First-principles data

Crystal	Space group	Case	Method	Remark	Result	observed
Sn3GeO8	Immm	H substituting for O (site 1 of 3), 1 in 16	DFT (PBEsol)	-	calculated largest gap near E_F 1.392 eV; calculated highest occupied to lowest unoccupied eigenvalue gap 0.000 eV	-
Zr4CN3	R-3m	Nb(Zr) center (next to 3 C and 3 N), 1 of 16 replaced	PET-MAD-S 1.6 (machine-learned potential)	-	substitutional energy 1.23 eV	-
Hf3ZrS8	P-3m1	sheet, 1 layer	GLLB-SC	-	electron effective mass m* 0.46 m₀	-
platinum nickel silicide (PtNiSi2)	Pmn21	-	DFT (PBEsol)	-	atomic volume 13.4 Å³/atom	-
zirconium titanium silicide (ZrTiSi2)	Pmc21	-	r2SCAN meta-GGA	-	lattice parameter along the a axis 3.717 Å; cell length b 5.170 Å; cell length c 6.795 Å	-
AlYSc2Si4O14	C2	-	DFT (PBEsol)	-	atomic volume 11.4 Å³/atom	-
tungsten molybdenum selenide (WMoSe4)	Pmma	nanosheet, 1L nanosheet	HSE06 hybrid DFT	-	ionization potential (IP) 5.60 eV	-
indium gallium nitride (InGaN2)	Pmc21	(010)-oriented surface, slab thickness = 5.8 Å	DFT (PBEsol)	-	calculated minimum direct band gap 0.962 eV	In0.5Ga0.5N (alloy, wurtzite, P63mc): band gap 1.75 eV (film, 295 K, optical absorption)
PbCdSeTe	R3m	(11-20) surface, 6.5 Å film	DFT-LDA	-	electron affinity (EA) 3.64 eV	-
CuPt-ordered AlGaAs2(11-20) surface	-	slab thickness = 8.0 Å	r2SCAN meta-GGA	-	calculated minimum direct band gap 1.853 eV	-
CdSnSeTe	R3m	neutral Sn(Te) center, 28-site supercell, all Δμ = 0 relative to the elemental phases	r²SCAN+SOC	doubtful: it includes the strain energy of another functional's geometry	formation energy 1.47 eV	-
SnTiSi8C10	R3m	-	DFT (PBEsol)	doubtful: the cell and its end members may not have kept one structure	ΔH_mix relative to SnSi4C5 (R3m) and TiSi4C5 (R3m) 3.967 meV atom⁻¹	-
Hf-Pd compound HfPd2	I4/mmm	(110)-oriented surface, slab thickness = 12.1 Å	DFT (PBEsol)	-	DOS within ~0.2 eV of E_F 0.547 states/eV per atom	-
Sr2NiWO6	I4/m	(100) surface, 11.2 Å film	r²SCAN+rVV10	not the ground state	ionization potential (IP) 5.25 eV	-
MgSiO3	C2/m	Ag(Mg) center, 1 of 6 replaced	DFT (PBEsol)	-	net spin magnetization integrated over the cell 1 μB; maximum spin magnetic moment on a single atom 0.400 μB	-
MoSiC2(10-10) surface	P63mc	slab thickness = 8.0 Å	PET-OMAD-S (machine-learned potential)	-	γ_surf 1.72 J m⁻²	-